Computed values

compound & symmetry & case & functional & remark & result & lab value \\
\hline
Fe3Sn & P63/mmc & spins ferromagnetic & GGA-PBEsol & - & cell volume per atom 13.2 Å3/atom & Fe3Sn (P63/mmc): volume 13.98 Å³/atom (diffraction) \\
CdMg3O4 & No. 6 & - & GGA-PBEsol & - & electron effective mass 0.29 m_0 & - \\
α-quartz SiO2 & No. 154 & uniaxially strained by +3% along [1-100], zero transverse strain & CHGNet 0.3.0+D3(BJ) (machine-learned potential) & without LO-TO splitting & highest phonon wavenumber at q = 0 (without LO–TO splitting) 1095 1/cm & unstrained SiO2 (P3221): highest zone-centre phonon 1157 cm⁻¹ (1.5 K, infrared reflectivity fit) \\
SrZnOsO4 & I4mm & at 3 GPa & GGA-PBE & - & electronic density of states near the Fermi level (within about 0.2 eV) 0.421 states/eV per atom & - \\
HfTaW2Mo2 & No. 44 & - & PET-MAD-S 1.6 (machine-learned potential) & without LO-TO splitting & highest phonon wavenumber at q = 0 (without LO–TO splitting) 323 1/cm & - \\
calcite-type CdCO3 & - & +1.5% biaxial strain in (10-10), no Poisson relaxation & r²SCAN & - & electron effective mass 0.56 m_0 & - \\
W2MoO9 & No. 164 & - & GGA-PBE & - & unit cell dimension a 5.414 Å; lattice parameter c 6.629 Å; ρ_calc 5.996 g cm⁻³; average nearest-neighbor distance ⟨dNN⟩ 1.912 Å; shortest W–neighbor distance in the first coordination shell 1.917 Å; longest center-to-vertex distance in the W coordination polyhedron 1.917 Å & - \\
Ga2InAlP4 & No. 156 & - & MS2 & doubtful: it includes the strain energy of another functional's geometry & enthalpy of formation -0.42 eV per atom & - \\
HfZr2TiO8 & No. 25 & at p = 6 GPa & GGA-PBEsol & - & longest center-to-vertex distance in the O coordination polyhedron 2.595 Å; ΔV/V -2.185 % & - \\
TiMo6Al & No. 200 & under uniaxial strain of +3% in the [111] direction & EAM (force field) & - & elastic strain energy 10.71 meV/atom; σ_uniaxial (tensile > 0) 7.035 GPa & - \\
Mg3S2Se & P3m1 & - & GGA-PBE & - & ρ_calc 2.456 g cm⁻³; average nearest-neighbor distance ⟨dNN⟩ 2.491 Å; unit cell dimension a 4.102 Å; lattice parameter c 20.04 Å; average nearest-neighbor distance at the 4-coordinate Mg site 2.511 Å & - \\
TaP & No. 109 & - & PET-MAD-S 1.6+D3(BJ) (machine-learned potential) & - & C44 102.3 GPa; ν (Hill average) 0.259; longitudinal sound speed in the polycrystalline material 5.289 km/s; S-wave velocity of the polycrystalline material 3.018 km/s; θD from the mean sound velocity 401.2 K & - \\